compound, space group, case, functional, remark, result, observed
H₂InFeO₄, No. 6, -, DFT-HSE06, -, theoretical bandgap energy 3.46 eV, -
thortveitite-type scandium disilicate, -, -, CHGNet 0.3.0 (machine-learned potential), -, G_Hill 55.01 GPa; VRH Young's modulus 146.4 GPa; Voigt-Reuss-Hill Poisson ratio ν_VRH 0.331; longitudinal sound velocity v_l (polycrystalline) 8.126 km s⁻¹; polycrystalline shear wave velocity 4.085 km s⁻¹; Debye temperature from elastic wave velocities 598.8 K, "Young's modulus = 229 GPa (beta (type C), ceramic, 300 K, nanoindentation)"
Gd₃YNi₄Sb₄, No. 215, external pressure of 12 GPa, DFT-r2SCAN, -, conduction-band effective mass 0.77 m₀, -
InGa2AlO6, R3, -, SCAN, doubtful, hole conductivity effective mass (directional harmonic mean) 1.678 m₀, -
Ag₂InScO₄, No. 164, "biaxially strained by +2% in the (0001) plane, cell otherwise fixed", optB88-vdW, -, theoretical bandgap energy 0.89 eV, -
SnSi₅, No. 156, ε_biax = -1.2% in the (0001) plane, DFT (LDA), -, lowest ω_opt(Γ) (< 0 if imaginary) 68.99 cm⁻¹, -
ZnZr₂, No. 139, cell parameters taken from AuZr₂, DFT-r2SCAN, -, density of states N(E) averaged over approximately E_F ± 0.2 eV 0.906 states/eV per atom; average v_F 3.299 10⁵ m/s, -
In₄S₃Te₃, No. 12, ε_biax = +2% in the (100) plane, r²SCAN+rVV10, -, maximum distance from Te to its first-shell neighbors 3.128 angstrom; lattice strain Δd/d_0 of the (100) planes -2.169 %, -
BaCaHf₂O₆, No. 123, -, MACE-MPA-0+D3(BJ) (machine-learned potential), -, heat of formation -3.55 eV/atom, -
AuCu2I3, P3m1, +2.4% uniaxial strain along [11-20], DFT-PBEsol, -, mean transverse strain ε_trans -0.857 %, -
SnPtS₂Se₂, No. 6, +2.4% axial strain in the [010] direction, MACE-MPA-0+D3(BJ) (machine-learned potential), -, cell volume per atom 21.8 A^3/atom, -
Cd₂Zn₃O₅, No. 71, external pressure of 4 GPa, PBE+D3, -, theoretical bandgap energy 0.00 eV, "Cd0.4Zn0.6O (alloy, wurtzite, P63mc): optical gap = 2.95 eV (direct, electrodeposited polycrystalline film, optical transmission)"
ZnTiO₃ (zinc metatitanate), No. 167, -, SevenNet-0 (machine-learned potential), -, cell volume per atom 10.6 A^3/atom, -
Sr₂AlTaO₆ (strontium aluminum tantalate), No. 123, ε_biax = +1.5% in the (110) plane, PET-OMat-S (machine-learned potential), -, cell volume per atom 12.6 A^3/atom, -
Hf₄Zr₂SiGeO₁₆, No. 115, -, DFT-PBE, -, conduction-band effective mass 0.55 m₀, -
Ni₅Au₂, No. 12, -, DFT-PBE, -, cell volume per atom 12.9 A^3/atom, -